DFT results

Formula; Space group; Case; Method; Remark; Result; experiment
GeSiN2O; Cc; +3% biaxial strain in the (001) plane; DFT-PBE; -; me* 0.40 mₑ; -
InCu7O4; C2/m; +2.25% biaxial strain in the (001) plane, other dimensions held; DFT-r2SCAN; -; "E_strain 7.880 meV atom⁻¹; half-trace of the in-plane stress tensor (compression negative) 3.752 GPa"; -
monoclinic GeLa2O7Si; Cm; -; revPBE; -; calculated bandgap 4.48 eV; -
trigonal Al2Co; P-3m1; -; DFT-PBEsol; -; "electronic density of states near the Fermi level (within about 0.2 eV) 0.590 states/eV per atom; mean Fermi speed 4.720 10⁵ m/s; spin polarization ratio near the Fermi energy -5.02 %; Voigt–Reuss–Hill shear modulus 64.37 GPa; VRH Young's modulus 164.9 GPa; elastic stiffness coefficient c11 205.2 GPa"; -
trigonal PtS4Ti; P-3m1; -; optB88-vdW; without LO-TO splitting; highest optical phonon frequency at Γ 348 cm^-1; -
zincblende GaSb; F-43m; +4.5% biaxial strain in the (001) plane; DFT-r2SCAN; -; calculated bandgap 0.00 eV; unstrained GaSb (zincblende, F-43m): band gap 0.73 eV (300 K)
LaNdS6; -; nanosheet; DFT-HSE06; -; maximum spin magnetic moment on a single atom 2.972 μ_B; -
Laves phase Bi2Cs; Fd-3m; on the lattice of RbBi2; WC; doubtful: the k-mesh, or the interpolation on it, may be too coarse; electronic density of states near the Fermi level (within about 0.2 eV) 0.729 states/eV per atom; -
GeC4Si3; P3m1; at 5 GPa; DFT-PBE; -; volume strain εV -2.458 %; -
orthorhombic ordered Ge0.875Si0.125; Pmm2; -3% biaxial strain in the (100) plane; DFT-HSE06; doubtful: the step to a band edge, which was taken from another method's bands, may not hold here; calculated bandgap 0.46 eV; -
SnGe4S2Se3; R3m; +2% biaxial strain in the (10-10) plane, other dimensions held; DFT-PBE; -; "E_strain 4.734 meV atom⁻¹; half-trace of the in-plane stress tensor (compression negative) 1.495 GPa"; -
SnS2; Fd-3m; -; PET-MAD-S 1.6+D3(BJ) (machine-learned potential); -; E − E(P63mc) -1.29 meV atom⁻¹; -
rock-salt NaF; Fm-3m; at 9 GPa; GW (G0W0@PBE); -; calculated smallest direct gap 11.78 eV; NaF (Fm-3m) at ambient pressure: band gap 11.5 eV
orthorhombic Fe2MnNi5Pd4; Pmm2; -; WC; -; total magnetic moment per atom 1.17 μB/atom; -
tetragonal Hf2Sb; P4/nmm; -; DFT-PBE; -; volume per atom 22.2 Å^3/atom; -
rhombohedral C2TaV; R-3m; -; DFT (LDA); -; heat of formation -0.57 eV atom⁻¹; -
cubic perovskite O3PbSn; -; -; GW (G0W0@PBE); -; calculated bandgap 2.57 eV; O3PbSn (Fd-3m): band gap 2.8 eV (powder, UV-vis diffuse reflectance)
trigonal CrMo7N8; P3m1; +3.6% biaxial strain in the (0001) plane; DFT-PBEsol; -; lattice strain perpendicular to the (0001) planes -2.419 %; -
gamma-InSe; R3m; -; PBE+D3(BJ); -; "elastic stiffness coefficient c33 34.17 GPa; elastic stiffness coefficient c44 10.43 GPa; Poisson's ratio (Hill) 0.267"; C33 36 GPa
orthorhombic Cd3Mg4O7; Imm2; +1% uniaxial strain along [010]; DFT-r2SCAN; -; me* 0.28 mₑ; -
alpha-NaOH; Cmcm; at 6 GPa; PBE+D3; -; volume per atom 8.8 Å^3/atom; NaOH (P21/m) at ambient pressure: volume 10.98 Å³/atom (diffraction)
ZrWC2; P-6m2; +2.4% biaxial strain in the (0001) plane; DFT-PBEsol; -; volume per atom 12.0 Å^3/atom; -
monoclinic CdMgO6Zn4; P2/m; +1.6% biaxial strain in the (001) plane, other dimensions held; MACE-MPA-0 (machine-learned potential); -; "E_strain 6.016 meV atom⁻¹; half-trace of the in-plane stress tensor (compression negative) 5.372 GPa"; -
trigonal ordered Sr0.5Ca0.5CuSb; P-3m1; +2% uniaxial strain along [0001]; PBE+D4; doubtful; electronic density of states near the Fermi level (within about 0.2 eV) 0.094 states/eV per atom; -